Calculated properties

LuCoSi (Pnma) by DFT (r2SCAN) → V/N 15.7 A^3/atom
Co15 Mn2 Sc2 (R-3m, no. 166) by DFT (r2SCAN) → V/N 12.4 A^3/atom
Ag3 F2 (I4/mmm, no. 139) by DFT (r2SCAN) → V/N 14.0 A^3/atom
Au8 Sn3 Sr3 (Pnnm, no. 58) by DFT (r2SCAN) → V/N 23.3 A^3/atom [experimental value: volume = 22.72 Å³/atom (273 K, diffraction)]
Eu2 Mn1 Ni1 O6 (P2_1/c, no. 14) by r2SCAN+U → V/N 11.1 A^3/atom
Mg1 Pd4 Sn5 (C2/m, no. 12) by DFT (r2SCAN) → V/N 20.4 A^3/atom
Ga1 Y8 Zn2 (C2/m, no. 12) by DFT (r2SCAN) → V/N 27.4 A^3/atom
Ca3PdSn3 (C2/m) by DFT (r2SCAN) → V/N 27.1 A^3/atom
Fe3 Sn5 Y2 (C2/m, no. 12) by DFT (r2SCAN) → V/N 21.1 A^3/atom
Na2CoAgH6 (P-3m1) by DFT (r2SCAN) → V/N 11.2 A^3/atom
Al1 Pd5 Ti6 (Immm, no. 71) by DFT (r2SCAN) → V/N 15.5 A^3/atom
TiNi2Pd (P4/mmm) by DFT (r2SCAN) → V/N 12.6 A^3/atom
C2H5K2NO5S2 (P2_1/c, no. 14) by r2SCAN+rVV10 → V/N 12.2 A^3/atom [experimental value: volume = 12.97 Å³/atom (293 K, diffraction)]
Ba3Pd8In (R3m) by DFT (r2SCAN) → V/N 20.6 A^3/atom
Sc2NbRu5Si2 (P4/mbm) by DFT (r2SCAN) → V/N 15.3 A^3/atom
Se4 Sn1 Zn2 (I-4, no. 82) by r2SCAN+rVV10 → V/N 25.1 A^3/atom
Cl2 H4 Mg1 S2 (C2/m, no. 12) by r2SCAN+rVV10 → V/N 16.4 A^3/atom
Cs3 Pb2 S6 U1 (C2/m, no. 12) by r2SCAN+rVV10 → V/N 30.7 A^3/atom
Np2 Rb3 Te6 Tl1 (C2/m, no. 12) by r2SCAN+rVV10 → V/N 38.8 A^3/atom
CaMo6Te6 (P-6) by r2SCAN+rVV10 → V/N 25.3 A^3/atom
Gd1 Li1 Se2 (I4_1/amd, no. 141) by DFT (r2SCAN) → V/N 24.0 A^3/atom
Ba1 Bi3 Sn2 (Pmmn, no. 59) by r2SCAN+rVV10 → V/N 34.5 A^3/atom
Li5 O6 Tc1 (C2/m, no. 12) by DFT (r2SCAN) → V/N 8.4 A^3/atom
Cu1 Ga2 Mg1 Rh4 (P4/mmm, no. 123) by DFT (r2SCAN) → V/N 13.5 A^3/atom
V13W3 (Amm2) by DFT (r2SCAN) → V/N 13.8 A^3/atom
La10 Ni1 Sb5 (Pmc2_1, no. 26) by r2SCAN+rVV10 → V/N 31.6 A^3/atom
Ba3 Np1 O9 U2 (C2/m, no. 12) by r2SCAN+U → V/N 17.4 A^3/atom
VFeNiGa (F-43m) by DFT (r2SCAN) → V/N 12.0 A^3/atom
O2 Pa2 S2 Se1 (R-3m, no. 166) by r2SCAN+rVV10 → V/N 19.4 A^3/atom
LaY3N4 (P2/c) by DFT (r2SCAN) → V/N 15.7 A^3/atom
O8 Tb1 Tl1 W2 (C2/c, no. 15) by DFT (r2SCAN) → V/N 13.4 A^3/atom
Ag1 Ca8 Mg2 (C2/m, no. 12) by DFT (r2SCAN) → V/N 35.5 A^3/atom